[GFN1-xTB (tight binding)] GeSi5 [P-3m1]: atomic volume = 22.3 Å³ per atom
[HSE06 hybrid DFT] TaCoCu4 [F-43m]: atomic volume = 12.3 Å³ per atom
[r2SCAN meta-GGA] NbRu8 [I4/mmm]: atomic volume = 14.1 Å³ per atom
[r2SCAN+SOC] ScTi3Bi2P2 [P3m1], P3m1 order with 26% unlike pairs: atomic volume = 19.6 Å³ per atom
[OFR2] Ni4In3Sn2Sb [P3m1]: atomic volume = 18.3 Å³ per atom
[DFT (PBEsol)] Ni4Co4Si3Ge [Pm]: atomic volume = 10.6 Å³ per atom
[PET-OMAD-S (machine-learned potential)] La3LuBiSb3 [Amm2], +0.75% biaxial strain in the (001) plane (remark: doubtful: it relaxed to a cell whose proportions differ from the given one's by over 8%): atomic volume = 33.1 Å³ per atom
[CHGNet 0.3.0 (machine-learned potential)] Cu2HgGeSeTe3 [Cm]: atomic volume = 28.0 Å³ per atom
[r2SCAN-L] Zn2InBi2 [I4/mmm]: atomic volume = 27.2 Å³ per atom
[SevenNet-0 (machine-learned potential)] CaIr2In2 [I4/mmm], +1% uniaxial strain along [001]: atomic volume = 22.2 Å³ per atom
[r2SCAN-L] A15 Zr3Sn [Pm-3n]: atomic volume = 22.4 Å³ per atom [observed: volume 22.31 Å³/atom (diffraction)]
[PET-MAD-S 1.6 (machine-learned potential)] Sr2Pt4AgSb3 [P-4m2], -1.5% uniaxial strain along [001]: atomic volume = 22.7 Å³ per atom
[HSE06 hybrid DFT] Sr2PtAuGa12 [I4/mmm]: atomic volume = 20.0 Å³ per atom
[r2SCAN+rVV10] V2ReS6 [Cm], +1.5% uniaxial strain along [010]: atomic volume = 17.2 Å³ per atom
[SOGGA11] Y2S2Se [C2]: atomic volume = 28.0 Å³ per atom
[r2SCAN meta-GGA] CsSnPBr6 [P312]: atomic volume = 40.7 Å³ per atom
[r2SCAN meta-GGA] Co2P [I4/mmm]: atomic volume = 11.1 Å³ per atom [observed: Co2P (Pnma): volume 10.92 Å³/atom (diffraction)]
[PET-OMAD-S (machine-learned potential)] Ti6ScInN2 [P4/mmm]: atomic volume = 14.5 Å³ per atom
[HSE06 hybrid DFT] Be2Cd3SSe4 [I-4m2], -3% biaxial strain in the (001) plane: atomic volume = 22.3 Å³ per atom
[MACE-MPA-0+D3(BJ) (machine-learned potential)] Nb2Re2S7Te [Pm], +1% uniaxial strain along [010]: atomic volume = 18.9 Å³ per atom
[DFT (PBEsol)] Si2CO6 [C2]: atomic volume = 10.4 Å³ per atom
[DFT (PBEsol)] In3Al2P5 [C2/m], -1.2% biaxial strain in the (001) plane: atomic volume = 18.3 Å³ per atom
[DFT (PBEsol)] Hf2InN [P6_3/mmc]: atomic volume = 16.3 Å³ per atom
[MS1] W2Co3Ag3 [Amm2], at 5 GPa: atomic volume = 13.7 Å³ per atom
[PET-MAD-S 1.6 (machine-learned potential)] Mg2CdZnTe4 [Cm]: atomic volume = 32.7 Å³ per atom
[DFT (PBEsol)] Pb2HfZrO6 [P4/mmm]: atomic volume = 14.0 Å³ per atom
[DFT (PBEsol)] Hf2FeIr3 [Cmmm], +1.5% uniaxial strain along [001]: atomic volume = 15.4 Å³ per atom
[r2SCAN meta-GGA] MnPt7 [I4/mmm]: atomic volume = 15.2 Å³ per atom
[r2SCAN meta-GGA] ordered Ba0.8Ca0.2O [I4/m]: atomic volume = 19.8 Å³ per atom
[DFT (PBEsol)] Sc5AgS8 [F-43m], +1% biaxial strain in the (111) plane: atomic volume = 21.6 Å³ per atom
[SevenNet-l3i5 (machine-learned potential)] AlVO4 [Cmcm]: atomic volume = 11.3 Å³ per atom
[vdW-DF3-opt1] ZrNb3C2P2 [P3m1]: atomic volume = 13.9 Å³ per atom